{"compound": "Ba2MgS2Br2", "space_group": "I4/mmm, #139", "method": "PET-OMat-S (machine-learned potential)", "softest optical mode frequency at q = 0 (negative if unstable) [cm-1]": 44.92}
{"compound": "Cd2HgZnSe4", "space_group": "R3m, #160", "method": "PET-MAD-S 1.6 (machine-learned potential)", "incompressibility [GPa]": 50}
{"compound": "Sr2CuPdCl8", "space_group": "Fmmm, #69", "method": "PBEsol", "remark": "not the ground state", "incompressibility [GPa]": 39}
{"compound": "Sc4Ta4Sn3Ge", "space_group": "I4mm, #107", "method": "PBEsol", "atomic volume [Å³/atom]": 20.3}
{"compound": "SrNiRuGe2", "space_group": "I-4m2", "system": "+1.5% biaxial strain in the (001) plane", "method": "HSE06", "calculated E_g [eV]": 0.00}
{"compound": "Sc3RhZn2", "space_group": "P4/mmm", "method": "r²SCAN", "atomic volume [Å³/atom]": 17.8}
{"compound": "Rb2K2OBr2", "space_group": "I4/mmm", "method": "BLYP+D3", "remark": "without LO-TO splitting", "maximum zone-center phonon frequency (no LO-TO splitting) [cm-1]": 237}
{"compound": "ScNaS2", "space_group": "R-3m, #166", "method": "r²SCAN", "softest optical mode frequency at q = 0 (negative if unstable) [cm-1]": -98.45, "one-third of the trace of the high-frequency dielectric tensor": 4.910, "n_∞ (orientational average)": 2.216}
{"compound": "Nb2VC3", "space_group": "P-3m1", "method": "r²SCAN", "formation energy from the elements [eV/atom]": -0.62}
{"compound": "scandium digermanide (ScGe2)", "space_group": "Cmcm, #63", "method": "mBEEF", "N(E) within ~0.2 eV of E_F [states/eV per atom]": 0.370}
{"compound": "α-TiAu", "method": "LDA", "formation energy from the elements [eV/atom]": -0.50}
{"compound": "NiCu2In4", "space_group": "R-3m, #166", "system": "(0001) in-plane biaxial strain of +3%", "method": "PET-MAD-S 1.6 (machine-learned potential)", "remark": "without LO-TO splitting", "maximum zone-center phonon frequency (no LO-TO splitting) [cm-1]": 243}
{"compound": "TaNbAs4", "space_group": "Cm, #8", "system": "[001] axis strained by +3%, remaining dimensions unchanged", "method": "MACE-MPA-0 (machine-learned potential)", "softest optical mode frequency at q = 0 (negative if unstable) [cm-1]": 111.3}
{"compound": "CdZn2SeTe2", "space_group": "I-4m2, #119", "method": "PBEsol", "remark": "without LO-TO splitting", "maximum zone-center phonon frequency (no LO-TO splitting) [cm-1]": 195}
{"compound": "germanium disulphide (GeS2)", "space_group": "P41212, #92", "method": "HSE06", "calculated minimum direct band gap [eV]": 3.417}
{"compound": "rock-salt barium monotelluride", "space_group": "Fm-3m, #225", "system": "external pressure of 0.5 GPa", "method": "r²SCAN", "atomic volume [Å³/atom]": 43.4, "lab value": "BaTe (Fm-3m) at ambient pressure: volume = 42.62 Å³/atom (diffraction)"}
{"compound": "Mg3Pd2In", "space_group": "P4/mmm, #123", "method": "MACE-MPA-0 (machine-learned potential)", "arithmetic mean of the Voigt and Reuss shear moduli [GPa]": 24.18, "modulus of elasticity (Hill average) [GPa]": 63.76, "elastic stiffness coefficient c11 [GPa]": 89.72, "elastic stiffness coefficient c12 [GPa]": 45.11, "elastic stiffness coefficient c13 [GPa]": 51.45, "elastic stiffness coefficient c33 [GPa]": 61.23}
{"compound": "B6N5P", "space_group": "Pmm2, #25", "method": "SevenNet-0 (machine-learned potential)", "remark": "without LO-TO splitting", "maximum zone-center phonon frequency (no LO-TO splitting) [cm-1]": 1072}
{"compound": "GaAl5P3Bi3", "space_group": "Pmm2, #25", "method": "PBEsol", "formation energy from the elements [eV/atom]": -0.16}
{"compound": "NaBC", "space_group": "P63/mmc", "method": "LDA", "calculated E_g [eV]": 0.90}
{"compound": "CaCdZn2Te4", "space_group": "R3m, #160", "method": "HSE06", "calculated E_g [eV]": 1.66}
{"compound": "W2Zr2S7Se", "space_group": "P3m1", "system": "on the lattice of W2Mo2S7Se", "method": "TM", "calculated E_g [eV]": 0.00}
{"compound": "AlB2As3", "space_group": "P3m1, #156", "method": "HSE06", "calculated minimum direct band gap [eV]": 1.599}
{"compound": "NbAgCu4", "space_group": "F-43m, #216", "method": "SevenNet-0 (machine-learned potential)", "longitudinal sound velocity v_l (polycrystalline) [km s⁻¹]": 4.783, "transverse acoustic velocity v_T in polycrystalline form [km s⁻¹]": 2.223, "Debye characteristic temperature from elastic data [K]": 310.8}
{"compound": "Al5P3BiSb", "space_group": "R3m, #160", "method": "PBEsol", "atomic volume [Å³/atom]": 24.0}
{"compound": "CsLiMnTe2", "space_group": "I-4m2, #119", "system": "(001) in-plane biaxial strain of +0.8%", "method": "PBEsol", "remark": "not the ground state", "maximum spin magnetic moment on a single atom [μB]": 4.346, "strain energy per atom [meV atom⁻¹]": 0.511, "half-trace of the in-plane stress tensor (compression negative) [GPa]": 0.328}
{"compound": "CaScNi2Ga2", "space_group": "P-3m1, #164", "method": "N12", "formation energy from the elements [eV/atom]": -0.53}
{"compound": "LiIrS2", "space_group": "P-3m1, #164", "method": "PBEsol", "formation energy from the elements [eV/atom]": -0.81}
{"compound": "InGa5AlAs7", "space_group": "R3m, #160", "method": "PET-OMat-S (machine-learned potential)", "incompressibility [GPa]": 58}
{"compound": "Mg4Cu2In", "space_group": "R-3m", "method": "PBEsol", "remark": "without LO-TO splitting", "maximum zone-center phonon frequency (no LO-TO splitting) [cm-1]": 273}
{"compound": "PbZn4Se2Te3", "space_group": "R3m", "method": "PBEsol", "formation energy from the elements [eV/atom]": -0.40}
{"compound": "Ba2Ag2SnAs", "space_group": "P-6m2, #187", "method": "AM05", "formation energy from the elements [eV/atom]": -0.61}